Relaxed structures from a DFT study of N on O's site in Nb2O5 (C2/c)

They can include metastable forms and reference structures, such as a clean host or a free molecule. Learned potentials proposed many of the starting structures, and made any amorphous part.

A periodic cell (NNb20O49, charge +3), relaxed in r2SCAN with forces of up to 1.28 eV/Å left:
70
Lattice="6.3972 -7.3394 0.0298 -7.8231 -2.4465 5.3619 -4.9713 -7.3394 -5.4214" pbc="T T T"
Nb -3.523 -11.024 -4.087
O -5.294 -6.865 -4.061
Nb -0.683 -13.481 -4.009
O -1.724 -15.033 -3.389
O -1.724 -10.063 -3.358
O -4.187 -9.439 -2.87
O 2.309 -12.123 -2.746
O -0.804 -7.363 -2.573
O -0.657 -12.496 -2.462
O -7.108 -10.049 -2.465
O -3.197 -11.82 -2.031
O 3.143 -9.506 -1.991
Nb -1.244 -5.32 -1.8
Nb -4.286 -13.336 -1.488
Nb -1.394 -10.868 -1.477
O -6.072 -12.633 -1.423
O 0.387 -10.199 -1.359
Nb -7.799 -8.465 -1.429
O -6.011 -7.75 -1.347
N -2.633 -6.981 -1.289
Nb 2.247 -6.155 -1.288
Nb 2.09 -11.071 -1.22
Nb -4.361 -8.752 -1.196
O 0.525 -5.299 -1.219
O -2.474 -14.246 -0.751
O -8.871 -11.859 -0.727
O -2.446 -9.444 -0.646
O 4.016 -7.051 -0.648
O -2.414 -4.442 -0.59
O -5.098 -14.949 -0.446
O -1.853 -6.951 -0.309
O -5.031 -10.194 -0.184
O 1.468 -7.65 -0.202
O -4.919 -5.274 -0.186
O 1.427 -2.709 -0.187
O -7.838 -9.462 0.125
O -7.792 -14.41 0.163
O -1.384 -11.806 0.214
O -1.407 -2.191 0.278
O -4.015 -12.627 0.643
O -10.41 -10.109 0.614
O 2.516 -5.231 0.725
O -3.961 -2.848 0.695
O -3.983 -7.826 0.769
Nb -11.402 -8.49 1.069
Nb -8.503 -5.972 1.059
Nb -8.605 -10.879 1.302
O -0.393 -9.207 1.251
O -6.803 -6.909 1.254
O -6.852 -11.787 1.365
Nb -2.253 -8.77 1.432
Nb 1.42 -8.611 1.357
Nb -5.017 -6.247 1.408
O -0.33 -4.417 1.407
Nb -2.135 -3.744 1.447
Nb -5.086 -11.195 1.456
O -9.548 -7.718 1.657
O -3.124 -10.344 2.042
O -3.167 -5.289 1.997
O 0.721 -6.995 2.423
O -5.703 -4.651 2.444
O -5.631 -9.53 2.488
O -2.156 -7.629 2.841
O -8.683 -5.709 2.962
O -4.64 -6.993 3.373
O -4.691 -2.062 3.353
O -1.11 -10.389 3.932
Nb -5.666 -3.64 3.975
Nb -2.884 -11.095 4.098
Nb -2.863 -6.066 4.058

A periodic cell (NNb20O49, charge +3, atomic moments summing to 1.5 μB), relaxed in r2SCAN with forces of up to 0.96 eV/Å left:
70
Lattice="6.3972 -7.3394 0.0298 -7.8231 -2.4465 5.3619 -4.9713 -7.3394 -5.4214" pbc="T T T"
Nb -3.527 -6.078 -4.165
Nb -3.55 -11.029 -4.11
O -5.275 -6.85 -4.053
Nb -0.685 -13.494 -4.036
O -1.721 -15.017 -3.374
O -1.71 -10.131 -3.409
O -4.237 -9.499 -2.902
O 2.228 -12.056 -2.763
O -0.664 -12.5 -2.5
O -7.083 -10.037 -2.442
O -1.501 -7.755 -2.42
N -2.713 -7.423 -2.198
O -3.213 -11.845 -2.055
O 3.15 -9.421 -1.978
Nb -4.24 -13.353 -1.406
O -6.03 -12.645 -1.4
Nb -1.414 -11.009 -1.371
O 0.341 -10.191 -1.358
Nb 2.075 -10.965 -1.277
Nb -7.848 -8.499 -1.328
O -6.04 -7.769 -1.346
Nb 2.247 -6.088 -1.34
O 0.472 -5.243 -1.303
Nb -4.427 -8.794 -1.219
Nb -1.295 -5.784 -1.244
O -8.795 -11.879 -0.791
O -2.488 -14.3 -0.669
O -2.492 -9.499 -0.66
O 3.967 -6.964 -0.667
O -2.42 -4.426 -0.634
O -5.038 -14.919 -0.283
O -5.088 -10.24 -0.235
O 1.432 -7.593 -0.198
O -4.962 -5.155 -0.201
O 1.472 -2.67 -0.209
O -7.797 -14.393 0.135
O -1.416 -7.023 0.115
O -1.435 -11.962 0.193
O -1.409 -2.105 0.239
O -7.843 -9.437 0.262
O -10.35 -10.108 0.541
O -3.94 -7.703 0.572
O -3.989 -12.625 0.72
O 2.488 -5.219 0.717
O -3.931 -2.784 0.681
Nb -8.601 -11.204 0.958
Nb -2.105 -8.652 1.236
O -0.333 -9.324 1.317
O -6.744 -6.888 1.322
Nb -8.51 -6.154 1.313
Nb -4.957 -6.17 1.333
O -0.369 -4.391 1.308
Nb 1.452 -8.548 1.353
Nb -2.156 -3.653 1.431
O -6.834 -11.691 1.455
Nb -4.968 -11.126 1.452
O -3.206 -10.13 1.958
O -3.147 -5.239 1.987
O -9.514 -7.749 2.057
O -5.692 -4.615 2.441
O -5.706 -9.483 2.478
O 0.712 -7.035 2.509
O -2.086 -7.652 2.818
O -8.545 -5.184 2.865
O -4.619 -6.969 3.32
O -4.641 -2.072 3.371
Nb -2.747 -6.22 3.937
Nb -5.766 -3.578 3.938
O -1.112 -10.184 3.963
Nb -2.858 -10.998 4.059

A periodic cell (NNb20O49, atomic moments summing to 0.7 μB), relaxed in r2SCAN with forces of up to 0.18 eV/Å left:
70
Lattice="6.3972 -7.3394 0.0298 -7.8231 -2.4465 5.3619 -4.9713 -7.3394 -5.4214" pbc="T T T"
Nb -0.721 -13.503 -4.054
Nb -3.54 -11.057 -4.083
O -5.334 -6.889 -4.114
Nb -3.554 -6.165 -4.085
O -1.739 -15.042 -3.4
O -1.739 -10.149 -3.418
O -4.254 -9.528 -2.907
O 2.137 -12.006 -2.841
O -0.701 -12.505 -2.528
O -7.099 -10.052 -2.543
O -0.777 -7.614 -2.511
O -3.224 -11.866 -2.032
O 3.175 -9.44 -1.987
N -3.189 -6.981 -2.04
Nb -4.262 -13.408 -1.379
O -6.042 -12.671 -1.389
Nb -1.436 -10.973 -1.356
O 0.355 -10.234 -1.359
Nb -4.298 -8.566 -1.36
Nb -7.838 -8.514 -1.376
O -6.045 -7.779 -1.38
Nb 2.151 -6.07 -1.353
O 0.399 -5.325 -1.391
Nb 2.129 -10.959 -1.337
Nb -1.406 -6.056 -1.313
O -2.437 -14.303 -0.716
O -8.845 -11.865 -0.727
O -2.459 -9.427 -0.703
O 3.957 -6.982 -0.676
O -2.453 -4.537 -0.695
O -4.953 -14.918 -0.218
O -5.001 -10.095 -0.199
O 1.427 -7.618 -0.189
O -4.969 -5.17 -0.209
O 1.426 -2.725 -0.188
O -7.818 -14.395 0.148
O -1.414 -11.943 0.177
O -7.825 -9.504 0.156
O -1.388 -7.047 0.218
O -1.423 -2.172 0.183
O -10.348 -10.145 0.635
O -3.933 -12.586 0.67
O -3.944 -7.707 0.663
O 2.456 -5.263 0.692
O -3.947 -2.811 0.67
O -6.76 -11.787 1.341
Nb -8.538 -11.059 1.313
Nb -4.965 -11.065 1.34
O -0.354 -9.336 1.345
Nb -2.14 -8.607 1.338
Nb 1.425 -8.599 1.346
O -6.743 -6.886 1.3
Nb -8.536 -6.162 1.319
Nb -4.969 -6.163 1.322
O -0.357 -4.44 1.334
Nb -2.143 -3.709 1.354
O -9.546 -7.675 1.942
O -3.169 -10.145 1.996
O -3.163 -5.248 1.994
O -5.692 -9.528 2.489
O 0.713 -7.063 2.512
O -5.685 -4.622 2.487
O -8.517 -5.156 2.844
O -2.132 -7.614 2.87
O -4.644 -6.978 3.357
O -4.653 -2.083 3.365
Nb -2.843 -10.97 4.043
O -1.06 -10.234 4.046
Nb -2.85 -6.074 4.037
Nb -5.677 -3.624 4.013

A periodic cell (NNb20O49, charge +2, atomic moments summing to 0.8 μB), relaxed in r2SCAN with forces of up to 0.21 eV/Å left:
70
Lattice="6.3972 -7.3394 0.0298 -7.8231 -2.4465 5.3619 -4.9713 -7.3394 -5.4214" pbc="T T T"
Nb -3.566 -11.074 -4.128
Nb -3.508 -6.074 -4.143
Nb -0.677 -13.518 -4.042
O -5.271 -6.858 -4.023
O -1.722 -15.027 -3.375
O -1.743 -10.158 -3.414
O -4.289 -9.549 -2.929
O 2.18 -12.037 -2.782
O -0.687 -12.505 -2.515
O -7.097 -10.049 -2.457
O -1.432 -7.675 -2.436
O -3.232 -11.85 -2.06
N -2.683 -7.313 -2.099
O 3.157 -9.424 -1.992
Nb -4.239 -13.362 -1.395
O -6.037 -12.655 -1.38
Nb -1.419 -11.005 -1.37
O 0.333 -10.195 -1.352
O -6.013 -7.786 -1.36
Nb 2.202 -6.078 -1.353
O 0.443 -5.327 -1.424
Nb 2.09 -10.944 -1.303
Nb -4.324 -8.688 -1.335
Nb -7.831 -8.507 -1.324
Nb -1.366 -5.888 -1.196
O -2.477 -14.302 -0.689
O -8.817 -11.869 -0.726
O -2.46 -9.471 -0.665
O 3.975 -6.971 -0.661
O -2.47 -4.45 -0.641
O -5.034 -14.935 -0.276
O -4.996 -10.154 -0.242
O 1.439 -7.609 -0.194
O -4.979 -5.145 -0.201
O 1.454 -2.701 -0.213
O -7.807 -14.393 0.148
O -1.448 -11.959 0.182
O -1.365 -7.023 0.229
O -1.418 -2.124 0.232
O -7.84 -9.437 0.259
O -10.366 -10.117 0.562
O -3.908 -7.679 0.596
O -3.983 -12.613 0.702
O 2.471 -5.249 0.7
O -3.942 -2.786 0.689
Nb -8.622 -11.181 1.06
O -0.336 -9.334 1.344
Nb -2.117 -8.654 1.286
O -6.742 -6.884 1.295
Nb -8.519 -6.16 1.328
Nb -4.96 -6.168 1.316
O -0.388 -4.433 1.264
Nb -4.967 -11.078 1.373
Nb 1.444 -8.557 1.36
Nb -2.168 -3.662 1.413
O -6.837 -11.676 1.451
O -3.192 -10.147 1.968
O -9.558 -7.69 2.002
O -3.155 -5.237 2.003
O -5.669 -9.5 2.47
O 0.709 -7.039 2.515
O -5.682 -4.618 2.461
O -2.106 -7.653 2.859
O -8.528 -5.175 2.864
O -4.63 -6.967 3.337
O -4.639 -2.075 3.384
O -1.108 -10.204 3.984
Nb -2.783 -6.188 3.969
Nb -5.752 -3.586 3.96
Nb -2.872 -10.997 4.058

A periodic cell (NNb20O49, charge +5), relaxed in r2SCAN with forces of up to 1.42 eV/Å left:
70
Lattice="6.3972 -7.3394 0.0298 -7.8231 -2.4465 5.3619 -4.9713 -7.3394 -5.4214" pbc="T T T"
Nb -3.457 -11.003 -4.128
O -5.254 -6.837 -4.078
Nb -0.66 -13.503 -4.02
O -1.743 -15.035 -3.404
O -1.688 -10.144 -3.429
O -4.155 -9.363 -2.977
O -1.045 -7.518 -2.559
O -0.696 -12.52 -2.483
O -7.108 -10.062 -2.529
O -4.24 -5.233 -2.387
O 3.192 -9.381 -2.053
O -3.198 -11.799 -2.036
Nb -4.221 -13.266 -1.361
O -6.016 -12.604 -1.359
Nb -1.392 -10.946 -1.379
O 0.476 -10.374 -1.396
Nb -7.853 -8.516 -1.401
O -6.084 -7.822 -1.387
N -4.447 -6.074 -1.419
Nb -1.236 -5.928 -1.375
Nb -4.403 -8.792 -1.272
O 0.483 -5.3 -1.261
Nb 2.208 -6.311 -1.199
Nb 2.292 -10.65 -1.027
O -2.464 -9.387 -0.751
O -2.518 -14.308 -0.703
O -8.822 -11.872 -0.744
O 4.021 -6.984 -0.673
O -2.446 -4.482 -0.694
O -5.076 -14.914 -0.355
O -5.099 -10.252 -0.356
O -4.854 -5.469 -0.419
O 1.443 -7.796 -0.251
O 1.444 -2.764 -0.293
O -1.5 -7.005 0.086
O -7.774 -14.382 0.196
O -1.454 -11.93 0.164
O -7.848 -9.488 0.16
O -1.442 -2.188 0.152
O -10.352 -10.157 0.498
O -4.016 -7.761 0.616
O -3.987 -12.58 0.668
O 2.493 -5.264 0.706
O -3.991 -2.829 0.739
Nb -11.28 -8.62 1.04
Nb -8.531 -11.019 1.282
O -0.361 -9.32 1.305
Nb -2.125 -8.57 1.281
O -6.743 -6.866 1.275
Nb -8.535 -6.123 1.259
O -6.752 -11.704 1.448
Nb -4.959 -11.015 1.382
O -0.275 -4.405 1.411
Nb -2.052 -3.751 1.4
Nb 1.335 -8.456 1.544
Nb -4.94 -6.401 1.673
O -3.16 -10.128 1.958
O -9.707 -7.649 1.982
O -3.177 -5.279 1.955
O -5.667 -4.605 2.282
O -5.66 -9.425 2.443
O 0.65 -6.937 2.46
O -2.168 -7.578 2.824
O -8.529 -5.175 2.82
O -4.679 -2.085 3.304
O -4.67 -7.007 3.44
Nb -5.617 -3.744 3.905
Nb -2.699 -10.962 4.034
O -0.967 -10.231 4.029
Nb -2.758 -6.093 4.078

A periodic cell (NNb20O49, charge +4, atomic moments summing to 0.8 μB), relaxed in r2SCAN with forces of up to 1.11 eV/Å left:
70
Lattice="6.3972 -7.3394 0.0298 -7.8231 -2.4465 5.3619 -4.9713 -7.3394 -5.4214" pbc="T T T"
Nb -3.454 -11.001 -4.121
O -5.27 -6.853 -4.088
Nb -0.665 -13.502 -4.019
O -1.75 -15.041 -3.413
O -1.697 -10.147 -3.428
O -4.145 -9.333 -2.949
O -0.706 -12.522 -2.488
O -7.129 -10.052 -2.534
O -1.088 -7.544 -2.543
O -4.187 -5.239 -2.419
O 3.166 -9.439 -2.065
O -3.208 -11.798 -2.033
Nb -4.229 -13.287 -1.389
Nb -1.406 -10.946 -1.363
O 0.457 -10.37 -1.4
Nb -7.878 -8.524 -1.397
O -6.117 -7.843 -1.367
N -4.245 -6.173 -1.415
O -6.02 -12.598 -1.345
Nb -4.366 -8.648 -1.288
Nb 2.218 -6.239 -1.251
Nb -1.262 -5.951 -1.345
O 0.462 -5.306 -1.274
Nb 2.269 -10.76 -1.094
O -2.526 -14.304 -0.709
O -8.844 -11.87 -0.738
O -2.451 -9.385 -0.736
O 3.994 -6.987 -0.68
O -2.376 -4.471 -0.672
O -4.76 -5.527 -0.399
O -5.089 -14.893 -0.323
O -5.052 -10.144 -0.32
O 1.429 -2.753 -0.28
O 1.42 -7.722 -0.239
O -1.473 -7.022 0.128
O -7.795 -14.387 0.18
O -1.453 -11.938 0.17
O -7.869 -9.481 0.176
O -1.448 -2.167 0.165
O -10.373 -10.144 0.511
O -3.986 -12.582 0.658
O -3.99 -7.77 0.676
O 2.486 -5.247 0.707
O -3.997 -2.856 0.681
Nb -11.301 -8.599 1.073
Nb -8.549 -11.016 1.286
Nb -4.966 -11.021 1.33
O -0.353 -9.338 1.308
Nb -2.121 -8.589 1.313
O -6.745 -6.868 1.289
Nb -8.542 -6.139 1.271
O -6.77 -11.703 1.415
O -0.274 -4.39 1.44
Nb -2.056 -3.741 1.394
Nb 1.36 -8.486 1.47
Nb -4.944 -6.331 1.586
O -3.177 -10.14 1.969
O -9.659 -7.665 1.966
O -3.151 -5.264 1.99
O -5.671 -4.578 2.286
O -5.679 -9.463 2.459
O 0.662 -6.978 2.468
O -8.535 -5.179 2.824
O -2.143 -7.589 2.85
O -4.687 -2.095 3.308
O -4.66 -6.991 3.388
Nb -5.638 -3.717 3.913
Nb -2.74 -10.971 4.028
O -1.003 -10.237 4.02
Nb -2.771 -6.08 4.067

A periodic cell (NNb20O49, charge +7), relaxed in r2SCAN with forces of up to 1.85 eV/Å left:
70
Lattice="6.3972 -7.3394 0.0298 -7.8231 -2.4465 5.3619 -4.9713 -7.3394 -5.4214" pbc="T T T"
Nb -0.7 -13.608 -4.102
Nb -3.587 -11.02 -4.065
O -5.296 -6.864 -4.109
O -1.757 -15.065 -3.4
O -1.682 -10.103 -3.399
O -4.141 -9.4 -2.825
O 2.318 -12.116 -2.719
O -0.535 -12.629 -2.435
O -7.114 -10.076 -2.399
O -1.148 -7.501 -2.209
O -3.205 -11.776 -2.039
O 3.124 -9.498 -1.976
Nb -1.13 -4.829 -1.849
Nb -1.266 -11.107 -1.727
Nb -4.358 -13.299 -1.508
O -6.131 -12.614 -1.445
O 0.379 -10.173 -1.39
Nb -7.959 -8.563 -1.417
O -6.158 -7.755 -1.385
Nb 2.191 -6.154 -1.28
Nb 2.039 -11.078 -1.173
Nb -4.627 -8.782 -1.169
O 0.537 -5.195 -1.15
N -1.504 -7.875 -1.097
O -2.117 -9.017 -0.909
O -2.467 -14.182 -0.776
O -8.853 -11.846 -0.749
O 3.97 -7.005 -0.622
O -2.448 -4.553 -0.567
O -5.055 -14.893 -0.406
O -5.053 -10.288 -0.211
O 1.42 -7.654 -0.214
O -5.017 -5.252 -0.181
O 1.425 -2.647 -0.174
O -1.346 -7.158 -0.074
O -7.801 -14.396 0.197
O -1.505 -11.594 0.153
O -7.871 -9.389 0.248
O -1.435 -2.22 0.234
O -3.884 -7.799 0.541
O -10.413 -10.08 0.638
O -4.045 -12.626 0.675
O -3.967 -2.85 0.703
O 2.506 -5.203 0.767
Nb -2.092 -13.203 0.885
Nb -8.676 -11.052 0.946
Nb -11.398 -8.433 1.113
O -0.417 -9.299 1.297
O -6.843 -6.807 1.29
Nb 1.369 -8.612 1.354
Nb -5.011 -6.235 1.4
O -0.371 -4.402 1.417
O -6.924 -11.696 1.457
Nb -5.114 -11.198 1.522
Nb -2.234 -8.744 1.481
Nb -2.186 -3.746 1.48
O -9.479 -7.735 1.744
O -3.222 -10.261 2.021
O -3.203 -5.303 1.997
O 0.693 -7.003 2.434
O -5.73 -4.664 2.448
O -5.703 -9.493 2.484
O -2.09 -7.674 2.917
O -8.648 -5.48 2.897
O -4.626 -7.029 3.334
O -4.737 -2.071 3.38
O -1.203 -10.287 3.877
Nb -5.851 -3.637 3.948
Nb -2.854 -6.188 4.033
Nb -2.956 -11.061 4.097

A periodic cell (NNb20O49, charge +6, atomic moments summing to 0.8 μB), relaxed in r2SCAN with forces of up to 0.67 eV/Å left:
70
Lattice="6.3972 -7.3394 0.0298 -7.8231 -2.4465 5.3619 -4.9713 -7.3394 -5.4214" pbc="T T T"
Nb -0.692 -13.594 -4.109
Nb -3.573 -11.012 -4.075
O -5.291 -6.858 -4.091
O -1.747 -15.046 -3.394
O -1.678 -10.093 -3.376
O -4.167 -9.4 -2.873
O -3.996 -4.853 -2.684
O -0.575 -12.597 -2.455
O -7.118 -10.055 -2.383
O -1.427 -7.404 -2.354
O -3.21 -11.759 -2.031
O 3.115 -9.48 -1.989
Nb -1.249 -5.195 -1.769
Nb -1.285 -11.098 -1.637
Nb -4.313 -13.3 -1.477
O -6.101 -12.61 -1.425
O 0.389 -10.187 -1.389
Nb -7.939 -8.502 -1.385
O -6.12 -7.75 -1.384
Nb 2.219 -6.142 -1.282
O 0.504 -5.23 -1.254
Nb 2.06 -11.076 -1.166
Nb -4.565 -8.77 -1.2
N -1.386 -7.952 -1.145
O -2.191 -9.043 -0.912
O -2.485 -14.189 -0.737
O -8.846 -11.839 -0.719
O 3.985 -7.037 -0.639
O -2.446 -4.488 -0.527
O -5.087 -14.892 -0.395
O -5.015 -10.257 -0.228
O 1.428 -7.626 -0.209
O -1.444 -7.053 -0.198
O -5.01 -5.225 -0.165
O 1.435 -2.663 -0.189
O -7.802 -14.4 0.178
O -1.515 -11.666 0.196
O -7.873 -9.386 0.249
O -1.426 -2.178 0.279
O -10.426 -10.088 0.563
O -3.904 -7.772 0.568
O -4.057 -12.616 0.684
O 2.504 -5.205 0.745
O -3.966 -2.827 0.706
Nb -8.677 -11.044 1
Nb -8.505 -5.91 1.034
Nb -11.383 -8.462 1.1
O -6.81 -6.832 1.235
O -0.416 -9.252 1.267
O -6.909 -11.673 1.45
Nb -2.241 -8.708 1.439
Nb 1.376 -8.594 1.354
Nb -5.007 -6.232 1.406
O -0.359 -4.395 1.403
Nb -5.09 -11.176 1.504
Nb -2.167 -3.717 1.502
O -9.475 -7.717 1.689
O -3.188 -10.253 2.001
O -3.191 -5.277 2.016
O -5.728 -4.661 2.447
O -5.666 -9.474 2.478
O 0.715 -6.99 2.455
O -2.103 -7.647 2.887
O -8.719 -5.651 2.974
O -4.625 -7.005 3.344
O -4.722 -2.06 3.373
O -1.198 -10.323 3.856
Nb -5.825 -3.62 3.944
Nb -2.833 -6.151 4.03
Nb -2.937 -11.129 4.087

A periodic cell (NNb20O49, charge +1), relaxed in r2SCAN with forces of up to 0.17 eV/Å left:
70
Lattice="6.3972 -7.3394 0.0298 -7.8231 -2.4465 5.3619 -4.9713 -7.3394 -5.4214" pbc="T T T"
Nb -3.583 -11.047 -4.097
O -5.337 -6.894 -4.092
Nb -3.56 -6.161 -4.068
Nb -0.724 -13.494 -4.033
O -1.741 -15.03 -3.383
O -1.754 -10.153 -3.43
O 2.095 -11.924 -2.94
O -4.272 -9.528 -2.896
O -0.697 -12.507 -2.502
O -7.063 -10.039 -2.478
O -0.704 -7.686 -2.506
O -3.234 -7.003 -2.061
O -3.251 -11.876 -2.042
O 3.197 -9.431 -2.004
Nb -4.255 -13.434 -1.363
Nb -1.515 -10.992 -1.355
Nb 2.028 -10.88 -1.444
Nb -4.267 -8.52 -1.37
O -6.037 -7.773 -1.372
Nb -1.372 -6.241 -1.43
O 0.335 -5.326 -1.389
O -6.025 -12.663 -1.321
O 0.276 -10.21 -1.323
Nb -7.83 -8.495 -1.342
Nb 2.136 -6.062 -1.336
O -2.452 -14.295 -0.688
O -8.838 -11.871 -0.723
O -2.471 -9.426 -0.694
O 3.942 -6.981 -0.672
O -2.835 -4.831 -0.519
N -4.206 -5.217 -0.269
O -4.959 -14.968 -0.22
O -4.991 -10.073 -0.216
O 1.412 -7.603 -0.192
O 1.429 -2.722 -0.209
O -1.444 -2.255 0.121
O -7.845 -14.407 0.154
O -1.447 -11.917 0.198
O -7.815 -9.49 0.184
O -1.402 -7.108 0.169
O -10.336 -10.137 0.646
O -3.921 -12.585 0.692
O -3.929 -7.772 0.71
O 2.436 -5.247 0.694
O -3.933 -2.773 0.665
Nb -8.548 -11.115 1.248
O -6.689 -6.74 1.164
Nb -4.961 -11.042 1.319
Nb -8.541 -6.147 1.336
O -0.397 -4.431 1.294
O -6.753 -11.791 1.363
O -0.34 -9.339 1.362
Nb -2.132 -8.632 1.359
Nb 1.435 -8.589 1.35
Nb -4.877 -6.17 1.351
Nb -2.164 -3.649 1.415
O -3.162 -10.171 2.013
O -9.566 -7.677 2.016
O -3.105 -5.231 2.084
O -5.644 -4.577 2.437
O -5.685 -9.506 2.502
O 0.702 -7.053 2.515
O -2.11 -7.622 2.885
O -8.486 -5.162 2.853
O -4.645 -6.968 3.3
O -4.639 -2.075 3.379
Nb -2.848 -10.952 4.04
O -1.062 -10.235 4.045
Nb -2.81 -6.086 4.04
Nb -5.674 -3.62 3.992

A periodic cell (NNb20O49, charge +5), relaxed in r2SCAN with forces of up to 1.37 eV/Å left:
70
Lattice="6.3972 -7.3394 0.0298 -7.8231 -2.4465 5.3619 -4.9713 -7.3394 -5.4214" pbc="T T T"
Nb -3.562 -11.032 -4.1
O -5.278 -6.939 -4.053
Nb -0.651 -13.578 -4.011
Nb -3.611 -5.94 -4.012
O -1.725 -10.143 -3.454
O -1.757 -15.072 -3.413
O -4.286 -9.49 -3.083
O 2.085 -11.893 -2.818
O -7.075 -9.981 -2.612
O -0.711 -12.545 -2.514
O -0.687 -7.579 -2.506
O -3.265 -11.87 -2.11
O 3.161 -9.252 -2.083
O -3.198 -6.948 -2.081
Nb -4.276 -13.425 -1.486
Nb -4.206 -8.503 -1.542
O -6.086 -12.724 -1.428
Nb -1.422 -10.985 -1.428
Nb 2.241 -10.705 -1.375
Nb -7.766 -8.478 -1.367
O -5.989 -7.764 -1.393
Nb -1.44 -6.006 -1.414
O 0.389 -5.361 -1.381
O 0.38 -10.33 -1.296
Nb 2.019 -6.297 -0.967
O -2.515 -14.321 -0.788
O -2.45 -9.402 -0.777
O -8.849 -11.91 -0.749
O 3.987 -6.962 -0.691
O -2.589 -4.537 -0.7
O -4.999 -14.935 -0.256
O -4.994 -9.994 -0.295
O 1.426 -2.781 -0.304
O 1.383 -7.86 -0.218
O -1.471 -11.919 0.145
O -7.827 -9.541 0.127
O -1.381 -7.03 0.127
O -1.415 -2.073 0.077
O -7.77 -14.432 0.226
O -3.898 -7.696 0.483
O -3.997 -12.567 0.575
O -3.992 -2.88 0.617
O -10.357 -10.103 0.668
O 2.428 -5.333 0.707
O -6.919 -6.936 1.057
Nb -4.906 -10.998 1.206
Nb -2.021 -8.552 1.189
Nb -8.639 -6.056 1.227
Nb -2.029 -3.473 1.201
O -0.343 -9.438 1.349
O -0.373 -4.45 1.259
O -6.675 -11.737 1.404
Nb -8.441 -11.049 1.359
Nb 1.411 -8.726 1.542
Nb -5.284 -7.492 1.694
N -4.688 -5.285 1.847
O -3.156 -10.086 1.934
O -9.581 -7.65 1.955
O -3.419 -5.019 2.04
O -5.538 -4.479 2.268
O -5.645 -9.262 2.404
O 0.631 -7.088 2.395
O -2.256 -7.566 2.743
O -8.563 -5.135 2.801
O -4.638 -2.111 3.361
O -4.751 -7.035 3.492
Nb -2.736 -10.816 3.875
O -0.95 -10.223 3.936
Nb -2.838 -6.182 4.102
Nb -5.588 -3.532 4.393
